Simulation summary

RhInBr6 (space group C2)
functional: LDA
remark: without LO-TO splitting
highest phonon wavenumber at q = 0 (without LO–TO splitting): 272 1/cm

PdCoO2 delafossite
functional: GGA-PBEsol
remark: without LO-TO splitting
highest phonon wavenumber at q = 0 (without LO–TO splitting): 691 1/cm
experiment: highest zone-centre phonon 730 cm⁻¹ (delafossite, single crystal)

MgLa2Y (space group I-4m2)
functional: PET-MAD-S 1.6 (machine-learned potential)
remark: without LO-TO splitting
highest phonon wavenumber at q = 0 (without LO–TO splitting): 204 1/cm

AgZn2AlO4 (space group I-42m)
functional: SevenNet-0 (machine-learned potential)
remark: without LO-TO splitting
highest phonon wavenumber at q = 0 (without LO–TO splitting): 672 1/cm